| crystal | space group | system | theory | remark | average volume per atom [Å3/atom] | experimental value |
|---|---|---|---|---|---|---|
| Fe2Sn | P-3m1 | no spin | DFT (PBEsol) | - | 13.1 | Fe2Sn (P63/mmc): volume 13.45 Å³/atom (diffraction) |
| Ta2Nb3 | I4/mmm | - | PET-OMat-S (machine-learned potential) | - | 18.3 | - |
| NiAs-type AlAs | P6_3/mmc | - | HSEsol+SOC | - | 17.7 | AlAs (F-43m): volume 22.67 Å³/atom (diffraction) |
| Ga3Te2Se2 | C2/m | - | PET-OMat-S (machine-learned potential) | - | 24.9 | - |
| GaCoFeV | F-43m | uniaxial strain ∥ [001]: +1.6% | MS1 | - | 11.6 | - |
| Al4Ni2IrRu | Pmm2 | - | DFT (r2SCAN) | - | 12.6 | - |
| Pd2KCs3H4 | Amm2 | - | vdW-DF3-opt1 | - | 24.0 | - |
| Al3Pu | Pm-3m | - | DFT (PBEsol) | - | 18.6 | - |
| Mo | Im-3m | -2.25% biaxial strain in the (111) plane | r2SCAN-L | - | 15.5 | unstrained Mo (Im-3m): volume 15.58 Å³/atom (diffraction) |
| GaRuCaBaO6 | F-43m | - | hybrid DFT (HSE06) | not the ground state | 12.0 | - |
| TlC4O2F2 | P-1 | uniaxial strain ∥ [010]: +1.5% | DFT (PBEsol) | - | 13.8 | unstrained TlC4O2F2 (P-1): volume 13.59 Å³/atom (293 K, diffraction) |
| Al5NAs2Sb2 | R3m | - | PET-OMat-S (machine-learned potential) | - | 23.2 | - |